Calculated properties

PBE0 run on L12 YPt3 (#221) finished: formation energy = -1.12 eV/atom [measured: formation enthalpy -348 kJ/mol (by direct synthesis calorimetry)]
DFT-r2SCAN run on Li8AuCd3 (#8), 197Au nuclear gamma resonance (NGR) spectrum finished: quadrupole splitting (Au) = 0.89 mm/s, field gradient Vzz (Au) = 7.99 ×10²¹ V/m², field gradient's asymmetry (Au) = 0.56
DFT-r2SCAN run on Y2RuIrGa4 (#38), 193Ir nuclear gamma resonance (NGR) spectrum finished: quadrupole splitting (Ir) = 2.61 mm/s, field gradient Vzz (Ir) = 14.8 ×10²¹ V/m², field gradient's asymmetry (Ir) = 0.97
r2SCAN + spin-orbit coupling run on La3Ni2Pt7 (#166) finished: orbital moments (spins along c, Ni) = 0.022 μB, orbital moments (spins along a, Ni) = 0.012 μB
DFT-r2SCAN run on AgCd2GaO4 (I-42m) finished: rms displacement at 298 K (Ag, c) = 0.283 Å, rms displacement at 298 K (Ag, perpendicular to c) = 0.145 Å, rms displacement at 298 K (Cd, c) = 0.145 Å, rms displacement at 298 K (Cd, perpendicular to c) = 0.115 Å, rms displacement at 298 K (Ga, c) = 0.111 Å, rms displacement at 298 K (Ga, perpendicular to c) = 0.101 Å
DFT-r2SCAN run on Ir2PdZn6 (P-31m) finished: field gradient Vzz (Ir) = -27.5 ×10²¹ V/m², field gradient's asymmetry (Ir) = 0.00, quadrupole coupling size (Ir) = 543 MHz, highest NQR line (Ir) = 272 MHz
r2SCAN shifted to the HSE06 gap run on ScP2O7 (P21) finished: direct absorption at 589 nm = 17 per μm
r2SCAN+U run on LiMn3(HSeO3)6(SeO3)2 (#148), at 300 K finished: median free path (heat carriers) = 17 nm, median lifetime (heat carriers) = 7.2 ps
r2SCAN with HSE06 band edges run on Mg6Se5S (#12), selenium self-interstitial, in the growth that favours it most (remark: further charges may be stable) finished: formation energy with Fermi level in mid gap = 2.21 eV
DFT-r2SCAN run on Zr3NiIrPdAl3 (P-6), 193Ir Mössbauer spectrum finished: quadrupole splitting (Ir) = 7.50 mm/s, field gradient Vzz (Ir) = 48.6 ×10²¹ V/m², field gradient's asymmetry (Ir) = 0.00
r2SCAN+U+rVV10 run on Fe(O2)F2 (P-1) finished: hole mass (along b) = 14 m_e
DFT-r2SCAN run on ZnMnSe2 (#156) finished: rms displacement along one axis at 0 K (Zn) = 0.050 Å, rms displacement along one axis at 0 K (Mn) = 0.052 Å, rms displacement along one axis at 0 K (Se) = 0.044 Å
r2SCAN with HSE06 band edges run on Tb2Ti2O5S2 (#139), substitutional aluminum impurity at the titanium site, in the growth that favours it most finished: formation energy with Fermi level in mid gap = 0.51 eV
r2SCAN+U+rVV10 run on Mn(CO3)(O2) (#1) finished: hole mass (at 7° from [1−10]) = 1.1 m_e, hole mass (at 26° from [110]) = 3.2 m_e
r2SCAN with HSE06 band edges run on scheelite-type LuVO4 (I41/a), Lu on V's site, in the growth that favours it most finished: formation energy with Fermi level in mid gap = 2.68 eV
HSE06 + spin-orbit coupling run on beta-Zr2N2S finished: undoped Seebeck coefficient (900 K) = -124 μV/K
r2SCAN+rVV10 run on Li2UBr6 (#163) finished: other spins edge below the valence band top = 1.50 eV, other spins edge above the conduction band bottom = 0.80 eV
r2SCAN with HSE06 band edges run on rhombohedral BaTiO3 (R3m), Co on Ti's site finished: emission width at 300 K (hole capture at charge -2) = 0.55 eV
DFT-r2SCAN run on LuNbOs2 (P4/mmm) finished: field gradient Vzz (Os) = 5.77 ×10²¹ V/m², field gradient's asymmetry (Os) = 0.00, quadrupole coupling size (Os) = 120 MHz, highest NQR line (Os) = 60.0 MHz
DFT-r2SCAN run on MgS (#216) finished: largest Pockels coefficient = 0.30 pm/V, largest n3r = 2.20 pm/V, largest n3r over the permittivity along the field = 0.35 pm/V
DFT-r2SCAN run on V5Mo4Pd (#123) finished: Curie temperature = 180 K
DFT-HSE06 run on Ge, cobalt substitutional (remark: further charges may be stable) finished: transition level above valence band (0/-1) = 0.08 eV, transition level below conduction band (0/-1) = 0.68 eV [measured: Ge (Fd-3m): defect level above the valence band 0.25 eV (for Co, acceptor, first level), defect level below the conduction band 0.3 eV (for Co, acceptor)]
DFT-r2SCAN run on YAuO3 (#57), 197Au nuclear gamma resonance (NGR) spectrum finished: quadrupole splitting (Au) = 2.26 mm/s, field gradient Vzz (Au) = 21.3 ×10²¹ V/m², field gradient's asymmetry (Au) = 0.02
DFT-r2SCAN run on VCoSi (Pnma) finished: mean Bader basin volume (V) = 9.9 Å³, mean Bader basin volume (Co) = 12.7 Å³, mean Bader basin volume (Si) = 13.2 Å³